r2SCAN gives GeO6Sr2Ti [Fm-3m] a density ρ of 5.69 g/cm^3 and a cohesive energy of the solid of 5.90 eV/atom. r2SCAN predicts that Al2Ni3Si [P-3m1] has a B_0 of 192 GPa. LDA gives V2Re [I4/mmm] a mean atomic volume of 13 Å³/atom. r²SCAN+U+rVV10 gives CuTcO4 [Pna21] a mean atomic volume of 15 Å³/atom. HSE06 predicts that Ag2SiTe3 [Cmc21] has an enthalpy of formation of -0.2 eV/atom. r²SCAN+rVV10 predicts that the (100) surface of beta-V2O5 [P21/m] has an electron affinity χ from a semilocal functional of 7.25 eV and a semilocal IP of 9.05 eV. When V2O5 (Pmmn) is measured, the electron affinity is 6.46 eV. r²SCAN+rVV10 predicts that CsLa3SnTe3 [Pmmn] has a B_0 of 37 GPa. r²SCAN+rVV10 gives Ge20HgI3Sb3 [Pm-3n] a shear modulus of 48 GPa and a Young modulus of 116 GPa. HSE06 predicts that Sr16AcBi7Sc7PaO48 [P-1] has a density ρ of 6.48 g/cm^3 and an energy relative to competing phases of 20 meV atom⁻¹. r2SCAN predicts that the WC-type CMo(11-20) surface (slab: large) has a r2SCAN-calculated adsorption energy E_ads for H2O of -1.16 eV, a r2SCAN-calculated adsorption energy E_ads for NH3 of -1.40 eV and a r2SCAN adsorption energy difference (H2O minus NH3) of 0.24 eV. r2SCAN gives Cs2Zn3Sn2S8 [C2] a magnetic moment of 0.0 Bohr magnetons per atom. HSE06 gives ilmenite-type NaNbO3 a theoretical direct band gap of 5.77 eV, a theoretical E_g (with SOC) of 5.75 eV, a density ρ of 4.22 g/cm^3 and an energy relative to competing phases of -61 meV atom⁻¹. Experiment gives NaNbO3 (Pbcm) a smallest direct gap of 4.45 eV (295 K, spectroscopic ellipsometry) and a band gap of 3.4 eV (photoconductivity). Experiment gives NaNbO3 (orthorhombic, Pbcm) a density of 4.55 g/cm³. HSE06 gives Ca4Pb4FeAl3V4O24 [P-43m] an enthalpy of formation of -2.3 eV/atom. r²SCAN+rVV10 gives Ta13W6Pb [P4/mmm] a magnetic moment of 0.0 Bohr magnetons per atom. r²SCAN+rVV10 predicts that the (11-21) surface of HgXe35 [P-6m2] has a surface energy per unit area of 0.1 J m-2. r²SCAN+rVV10 gives AsS6Ta3 [P6_322] a magnetic moment of 0.0 Bohr magnetons per atom. PBEsol gives CrB-type SiY [Cmcm] an average surface energy γ_avg of the Wulff particle of 1.29 J m-2, a relative area of the most exposed facet family in the Wulff construction of 55 %, an equilibrium morphology flatness of 1.03, an elongation of the Wulff shape of 1.17, a degree of sphericity of the equilibrium crystal habit of 0.90 and a formation energy of a 5 nm nanoparticle of -0.704 eV/atom. r2SCAN gives TaN [I41md] a mean atomic volume of 11 Å³/atom. Experiment gives TaN (P6/mmm) a volume of 11.28 Å³/atom (diffraction). HSE06 predicts that InO4P [I4_1/amd] has a magnetic moment of 0.0 Bohr magnetons per atom. r2SCAN predicts that WNiB [C2/m] has a magnetic moment of 0.0 Bohr magnetons per atom. r²SCAN+rVV10 predicts that N2TiZn [P2_1] has a density ρ of 4.92 g/cm^3, an energy relative to competing phases of 35 meV atom⁻¹ and a cohesive energy of the solid of 5.12 eV/atom. r²SCAN+U predicts that Cs2TiCl4 [C2/c] has an enthalpy of formation of -2.1 eV/atom. r2SCAN predicts that Hf29N18O32Ti [Cm] has an enthalpy of formation of -3.0 eV/atom. HSEsol gives monoclinic Cu2GeS3 [Cc] a mean atomic volume of 18 Å³/atom.